First-principles data

Crystal; Space group; System; Functional; Average volume per atom [A^3/atom]; measured
SrSiO3; Pm-3m; at 10 GPa; PBEsol+D3; 9; SrSiO3 (C2/c) at ambient pressure: volume 14.92 Å³/atom (293 K, diffraction)
CdAs2; I4122; +0.8% uniaxial strain along [001]; PET-OMAD-S (machine-learned potential); 25; -
zinc-blende BP; F4̄3m; under uniaxial strain of +2% in the [110] direction; LDA; 12; unstrained BP (F-43m): volume 11.68 Å³/atom (diffraction)
monoclinic SrSnSe₂; Cm; -; PET-OMAD-S (machine-learned potential); 28; -
cubic TaNi₃; Pm3̄n; -; r²SCAN+rVV10; 12; TaNi3 (Pmmn): volume 12.22 Å³/atom (diffraction)
trigonal GeSi₃; P3̄m1; -; PBEsol; 21; -
Cs4Mg2Pb2As3P; Fmm2; -; PBEsol; 33; -
hexagonal TaPd₃; P6₃/mmc; -; r²SCAN+rVV10; 15; TaPd3 (I4/mmm): volume 15.01 Å³/atom (diffraction)